[PBEsol] NbN, (10-10) film, about 8 Å thick: WF = 3.71 eV
[PBEsol] ordered Ta₀.₅Nb₀.₅N, (10-10) surface slab, about 10 Å thick: WF = 4.30 eV
[PBE] CoAg (11-20) (space group P-6m2), 6.8 Å film: WF = 4.26 eV
[PBEsol] PaC2, (001) film, about 9 Å thick, with Ge for the outermost C: WF = 4.85 eV
[LDA] AgCuSn (100) (space group I4/mmm), 4.1 Å film: WF = 4.45 eV
[PBE+D3(BJ)] MoReSe₄ (space group Pmma), ultrathin sheet, 1 layer: WF = 4.32 eV
[PBE] MgPb₃ (11-20) (space group P-6m2), 5.3 Å film: WF = 3.86 eV
[rVV10] CoPd₅I₂ (space group I4/mmm), ultrathin sheet, 1 layer: WF = 4.74 eV
[r2SCAN] MgCuAl₂ (001) (space group Cmcm), 7.1 Å film: WF = 4.09 eV
[PBE] ordered W₀.₅Mo₀.₅S₂, Ga-on-W substitution in a sheet, 25% Ga: WF = 5.59 eV
[r2SCAN] YAuPb (110) (space group F-43m), 7.1 Å film: WF = 4.10 eV
[PBE] gold (111), 9.5 Å film: WF = 5.15 eV; vs expt.: work function = 5.31 eV ((111) face)